Simulation summary

Calculations on Ni₂V₂O₇ (C2/m) with r2SCAN+U yield a mean atomic volume of 11.8 Å3/atom. As measured, Ni2V2O7 (P21/c) has a volume of 11.33 Å³/atom (diffraction).
Calculations on CuNiF₄ (I4₁md) with r²SCAN yield a mean atomic volume of 11.1 Å3/atom.
With r²SCAN, we obtain for KCl₃ (Pm-3n) a mean atomic volume of 23.0 Å3/atom.
Calculations on Ir₃Al₃Si₄ (Im-3m) with PBE yield a mean atomic volume of 15.6 Å3/atom.
Calculations on Ti₂SiO₅ (I4₁/amd) with r²SCAN yield a mean atomic volume of 11.6 Å3/atom.
Calculations on Ra₂AcBiO₆ (I4/m) with r2SCANh yield a mean atomic volume of 18.1 Å3/atom.
Calculations on MoFe₃B₂ (Fmm2) with r²SCAN yield a mean atomic volume of 10.0 Å3/atom.
With r²SCAN, we obtain for La2NiMnO6 (Fm-3m) a mean atomic volume of 11.4 Å3/atom.
Calculations on Ni₂CoO₂(BO₃) (P2/m) with r²SCAN yield a mean atomic volume of 8.9 Å3/atom.
Calculations on K₂BaSnI₆ (R3) with r²SCAN yield a mean atomic volume of 49.5 Å3/atom.
With r²SCAN, we obtain for RuZnGe (Fdd2) a mean atomic volume of 13.8 Å3/atom.
With r2SCANh, we obtain for Ca₂Sb (I4/mmm) a mean atomic volume of 31.6 Å3/atom. As measured, Ca2Sb (I4mm) has a volume of 30.04 Å³/atom (diffraction).
With r²SCAN, we obtain for Ni3Sb (I4/mmm) (no spin) a mean atomic volume of 12.6 Å3/atom. As measured, Ni3Sb (Pmmn) has a volume of 13.02 Å³/atom (diffraction).
Calculations on Mn₂FeSb₂ (P3m1) with r²SCAN yield a mean atomic volume of 18.4 Å3/atom.
With r2SCAN+U, we obtain for Ca2CoO4 (Pnma) a mean atomic volume of 14.4 Å3/atom.
Calculations on Mn₂HfSn (Fm-3m) with r²SCAN yield a mean atomic volume of 17.1 Å3/atom.
With r²SCAN, we obtain for Hf₂Ru₂Rh₄B (I4/mmm) a mean atomic volume of 14.2 Å3/atom.
With PBE, we obtain for Ca₃Sb (P6₃/mmc) a mean atomic volume of 31.5 Å3/atom.
With r²SCAN, we obtain for Sr3MoO6 (R-3) a mean atomic volume of 15.9 Å3/atom.
Calculations on cubic V₃Si with r²SCAN yield a mean atomic volume of 12.8 Å3/atom. Measurements on it find a volume of 13.03 Å³/atom (diffraction).
Calculations on Ra₂SrUO₆ (R-3) with r²SCAN yield a mean atomic volume of 18.0 Å3/atom.
With HSE06, we obtain for Ca(BH₄)₂ (P-4n2) a mean atomic volume of 11.4 Å3/atom.
With r²SCAN, we obtain for Ce₂Tl (I4/mcm) a mean atomic volume of 33.1 Å3/atom.
Calculations on BaNd2Fe2O7 (P42/mnm) with r2SCAN+U yield a mean atomic volume of 13.2 Å3/atom.
Calculations on Lu₃Ir₇B₂ (I4/mmm) with r²SCAN yield a mean atomic volume of 15.9 Å3/atom.
With r2SCAN+U+rVV10, we obtain for Co2TeO6 (P42/mnm) a mean atomic volume of 9.5 Å3/atom.
With r2SCAN+rVV10, we obtain for RbLuTeS (R3m) a mean atomic volume of 30.2 Å3/atom.
Calculations on CaPt₄B₄ (P4₂/n) with r²SCAN yield a mean atomic volume of 13.6 Å3/atom.
Calculations on KAuO₂ (Cmcm) with PBE yield a mean atomic volume of 20.6 Å3/atom. In the lab, KAuO2 (Pmmm) shows a volume of 15.75 Å³/atom (diffraction).
Calculations on Ba2MnS3 (C2221) with r²SCAN yield a mean atomic volume of 27.9 Å3/atom. In experiments on Ba2MnS3 (Pnma), the volume is 27.66 Å³/atom (293 K, diffraction).
Calculations on KLiV₂O₆ (C2/c) with r²SCAN yield a mean atomic volume of 13.8 Å3/atom.
Calculations on LaIrGe (P4/nmm) with PBE yield a mean atomic volume of 22.3 Å3/atom.